We ran HSE06 hybrid DFT on MoV$_2$TiN$_4$ (P3m1) and found that its formation energy from the elements is -1.06 eV/atom.
When SiC$_3$N$_4$ (Pm) is calculated with DFT (PBEsol), the formation energy from the elements is 0.16 eV/atom.
We ran DFT (PBEsol) on β-tungsten monoboride (Cmcm) (+1.2% uniaxial strain along [010]) (remark: without LO-TO splitting) and found that its top zone-centre optical mode is 690 1/cm.
We ran DFT (PBEsol) on Al$_3$NiCa$_3$Si$_2$ (P$\bar{6}$2m) and found that its polycrystalline shear modulus in the Voigt-Reuss-Hill approximation is 53.79 GPa, its aggregate Young's modulus Y (VRH) is 129.8 GPa, its C$_{11}$ is 129.9 GPa, its C$_{12}$ is 37.68 GPa, its C$_{13}$ is 48.73 GPa and its C$_{33}$ is 133.1 GPa.
We ran HSE06 hybrid DFT on HgSe (P3221) (-2.25% uniaxial strain along [1-100], other dimensions held) and found that its theoretical direct band gap is 2.018 eV. When unstrained HgSe (F-43m) is measured, the band gap is 0.0 eV (zero-gap material).
We ran HSE06+BSE on ordered Ga$_{0.5}$Al$_{0.5}$N (P4/nmm) (at 8 GPa) and found that its refractive index at 589 nm including excitonic effects is 2.440.
We ran r2SCAN meta-GGA on Sr2ZnO2Br2 (C2/m) (+0.5% biaxial strain in the (100) plane) and found that its unit-cell parameter a is 11.47 angstrom, its unit-cell edge length b is 4.036 angstrom, its lattice parameter c is 7.903 angstrom, its crystal density is 4.639 g cm⁻³, its avg. NN distance r$_{NN}$ is 2.369 angstrom and its shortest O–X distance (X in the first shell) is 1.790 angstrom.
We ran GW (G0W0@r²SCAN) on ScYRb$_2$S$_4$ (P$\bar{3}$m1) (on the lattice of Cs2YScS4) and found that its theoretical direct band gap is 4.260 eV.
We ran DFT (PBEsol) on Zn$_2$SrCs$_2$Se$_3$S (Cm) and found that its average electronic part of the relative permittivity is 5.054 and its mean long-wavelength refractive index is 2.248.
When Al$_2$W$_3$TaTi$_4$ (P4mm) is calculated with DFT (PBEsol), the formation energy from the elements is -0.19 eV/atom.
When Ga$_2$Se$_2$Te (I4$_1$md) (-1% uniaxial strain along [001]) is calculated with r2SCAN meta-GGA (remark: without LO-TO splitting), the top zone-centre optical mode is 286 1/cm.
We ran DFT (PBEsol) on GaV$_4$SiN$_2$ (P$\bar{6}$m2) and found that its density of states within about 0.2 eV of the Fermi energy is 0.833 states/eV per atom, its polycrystalline shear modulus in the Voigt-Reuss-Hill approximation is 108.8 GPa, its aggregate Young's modulus Y (VRH) is 277.0 GPa, its C$_{11}$ is 305.2 GPa, its C$_{12}$ is 113.0 GPa and its C$_{13}$ is 167.2 GPa.
We ran PET-MAD-S 1.6 (machine-learned potential) on Zn$_2$ScSb (I4/mmm) and found that its formation energy from the elements is -0.31 eV/atom.
When TiTa$_2$Si$_2$C$_5$ (P3m1) (-1.5% biaxial strain in the (11-20) plane) is calculated with DFT (PBEsol), the lowest optical-branch frequency at the BZ center (negative for an imaginary mode) is 48.43 1/cm.
When ordered BaMg$_{0.5}$Cd$_{0.5}$ZnSe$_3$ (C2/m) (+0.8% biaxial strain in the (010) plane) is calculated with r2SCAN meta-GGA, the mean atomic volume is 26.3 Å³/atom.
When NiAgP (P$\bar{6}$m2) is calculated with PBEsol+DMFT, the max. long-lived d moment (PM state) is 0.060 μ_B, the instantaneous d-shell moment (maximum over sites) is 0.985 μ_B and the m*/m$_{band}$ is 1.152.
We ran BEEF-vdW on ordered TiTa$_{0.5}$Nb$_{0.5}$C$_2$ (Pmmm) and found that its mean atomic volume is 10.8 Å³/atom.
We ran GFN1-xTB (tight binding) on rhombohedral bismuth telluride (+3% uniaxial strain along [11-20]) (remark: without LO-TO splitting) and found that its top zone-centre optical mode is 173 1/cm. Experiment gives unstrained Bi2Te3 (rhombohedral tetradymite-type, R-3m) a highest zone-centre phonon of 138.7 cm⁻¹ (single crystal, 15 K, polarized Raman).
We ran r²SCAN+SOC on Pb$_3$Ge$_2$Sn (P3m1) (remark: doubtful: it relaxed to a cell whose proportions differ from the given one's by over 8%) and found that its theoretical band gap is 0.00 eV.
When Zn$_2$MgO$_3$ (Immm) is calculated with rigid-ion Morse (force field) (remark: doubtful: it relaxed to a cell whose proportions differ from the given one's by over 8%), the mean atomic volume is 10.2 Å³/atom.
When In$_5$Sr (P6/mmm) (+3.38% shear strain between [11-20] and [0001]) is calculated with DFT (PBEsol) (remark: without LO-TO splitting), the top zone-centre optical mode is 132 1/cm.
We ran PET-MAD-S 1.6 (machine-learned potential) on monoclinic hafnium oxide (P2$_1$/c) (at 6 GPa) and found that its average κ$_L$ at 300 K is 14.88 W m-1 K-1 and its average lattice thermal conductivity of the isotopically pure crystal at 300 K is 14.95 W m-1 K-1. Measurements on HfO2 (monoclinic, P21/c) at ambient pressure find a thermal conductivity of 1.67 W/(m K) (311 K).
When LaPdNi4 (Cmmm) is calculated with optB88-vdW, the net magnetic moment μ is 0.18 μ_B/atom.
When CdCu$_2$GeTe$_4$ (I$\bar{4}$2m) (+0.8% uniaxial strain along [001]) is calculated with AM05, the theoretical band gap is 0.00 eV.